CsAgSe (P63/mmc); PBEsol; theoretical direct band gap 0.248 eV
CsNa2As (R3m); MS-B86bl; theoretical energy gap 0.3 eV
SrAgBi (I4_1md); HISS; cell volume per atom 32 Å^3/atom; vs observed: SrAgBi (P63/mmc): volume = 29.10 Å³/atom (diffraction)
MgZn2O3 (P3m1), (0001)-plane biaxial strain: +4.5%; PET-OMat-S+D3(BJ) (machine-learned potential); E_strain 35.66 meV per atom; half-trace of the in-plane stress tensor (compression negative) 10.12 GPa
Ag2TlInI4 (P2/m), fixed Na2TlInI4 cell; PBEsol; lowest q = 0 optical phonon frequency ν_opt (minus sign if imaginary) -27.96 cm-1; average electronic part of the relative permittivity 7.178; directionally averaged long-wavelength refractive index 2.679
PtNiCu2 (P4/mmm); vdW-DF2; ρλ along the c-axis 12.05 10⁻¹⁶ Ω m²
LaSc2InN (P4/mmm); HISS (remark: doubtful: the cell and its end members may not have kept one structure); E_mix (ref. Sc3InN and La3InN, both Pm-3m) 172.7 meV per atom
In2Ga3AlP6 (P-4m2); PBEsol; compression modulus 78 GPa
HgO2 (Pa-3); HSE06 (remark: doubtful); theoretical energy gap 0.9 eV
ZrIrP (F-43m); r2SCAN; mass per unit volume 9.605 g/cm^3; nearest-neighbor distance averaged over all atoms 2.604 Å; a-axis length 6.013 Å; mean P-site bond distance (CN = 4) 2.604 Å
InGaTlSb3 (Cc); HISS (remark: doubtful: the result may have an error that comes from the set-up or the analysis); cell volume per atom 32 Å^3/atom
Na3ClBr2 (P-3m1); r2SCAN (remark: without LO-TO splitting); highest phonon wavenumber at q = 0 (without LO–TO splitting) 217 cm-1
WNb4 (P-1); PBEsol; a-axis length 2.810 Å; b 4.581 Å; c-axis length 7.077 Å; mass per unit volume 10.81 g/cm^3; nearest-neighbor distance averaged over all atoms 2.782 Å; mean nearest-neighbour (NN) distance of tungsten for a coordination number of 8 2.796 Å
Zr4Si2CN (P-3m1), -2.25% biaxial strain in the (0001) plane; PBEsol; theoretical energy gap 0.0 eV
H5NCl2 (Imm2); r2SCAN+D3(BJ) (remark: without LO-TO splitting); highest phonon wavenumber at q = 0 (without LO–TO splitting) 3306 cm-1
Hg5Se2Te3 (R3m), +0.75% uniaxial strain along [1-100]; LDA; cell volume per atom 32 Å^3/atom
CsRb4I2Cl3 (Immm); HSE06; E_f -1.9 eV per atom
Au2AsPSe8 (P1); B3LYP; theoretical energy gap 1.7 eV
In3Ga2AsSb4 (Imm2); r2SCAN; cell volume per atom 31 Å^3/atom
Mg3CdTe4 (P-4m2); PBE0-1/3; cell volume per atom 34 Å^3/atom
Ba2CeRuO6 (Fm-3m); r2SCAN (remark: doubtful: differences from other cells or methods may come from unequal k-meshes, smearings or other settings); highest spin magnetic moment among all atomic sites 1.173 Bohr magnetons
CsTlO2 (R-3m); LDA; cell volume per atom 18 Å^3/atom
Cs2RbKI4 (Cmmm); LDA (remark: doubtful); hole effective mass (harmonic mean over directions) 0.829 m0
InAl2As2P (Pm); PBEsol; E_f -0.4 eV per atom